orthorhombic Ti₃CN₂ (Immm, orthorhombic), +1.2% (010) biaxial strain / DFT (PBEsol) / near-Fermi-level density of states (DOS, window half-width ≈ 0.2 eV): 0.362 states/eV per atom / E_strained − E_unstrained: 5.507 meV/atom / mean biaxial stress (tension positive): 7.692 GPa
hexagonal MoNbS₄ (P6̄m2, hexagonal) / rev-vdW-DF2 / average volume per atom: 18.8 Å3/atom
rhombohedral ordered SnSe₀.₅Te₀.₅ (R3̄m, rhombohedral) / DFT (LDA) / bulk modulus: 55 GPa
orthorhombic Bi₂Te₃ (Pnma, orthorhombic) / HSE06@PBE / calculated minimum vertical band gap: 0.714 eV [experimental value: Bi2Te3 (R-3m): smallest direct gap 0.18 eV]
tetragonal BaPbSn₂O₆ (P4/mmm, tetragonal) / vdW-DF-C09 / electron effective mass: 0.21 m_0
rhombohedral LaAlO₃ (R3̄c, rhombohedral), +3% (0001) biaxial strain / DFT (r2SCAN) / average volume per atom: 11.4 Å3/atom [experimental value: unstrained LaAlO3 (R-3c): volume 10.85 Å³/atom (diffraction)]
hexagonal NaO (P6̄2m, hexagonal), -1.6% (112̄0) biaxial strain / DFT (PBE) / E_strained − E_unstrained: 2.550 meV/atom / mean biaxial stress (tension positive): -1.794 GPa
tetragonal In₂Fe₂CSe (P4mm, tetragonal) / PET-OMat-S (machine-learned potential) / lowest zone-center optical phonon frequency (negative if imaginary): 31.03 cm^-1